CdPbSeTe (P4/nmm)
functional: MS-B86bl
volume: 29.6 Å³ per atom

B₂GeHgO₆ (R3̄), -2.25% equibiaxial strain in (112̄0)
functional: DFT (PBEsol)
volume: 9.8 Å³ per atom

Al₄C₅Zr₂ (R3̄m), -0.75% equibiaxial strain in (101̄0)
functional: DFT (PBEsol)
volume: 11.8 Å³ per atom
lab value: unstrained Al4C5Zr2 (R3m): volume = 11.86 Å³/atom (diffraction)

CdCu₂S₄Sn (Ama2)
functional: DFT (r2SCAN)
volume: 21.4 Å³ per atom

C₆H₆N₂O₂Te (P1̄), +1% equibiaxial strain in (001)
functional: r2SCAN+D3(BJ)
volume: 11.5 Å³ per atom

Zr2Si (I4/mcm), +1.2% uniaxial strain along [110]
functional: DFT (r2SCAN)
volume: 19.5 Å³ per atom
lab value: unstrained Zr2Si (I4/mcm): volume = 19.39 Å³/atom (diffraction)

Cr₃Mo₄Nb₂ (P3̄m1)
functional: hybrid DFT (HSE06)
volume: 14.5 Å³ per atom

Cl₆NaRb₂Sm (Fm3̄m)
functional: DFT (r2SCAN)
volume: 30.8 Å³ per atom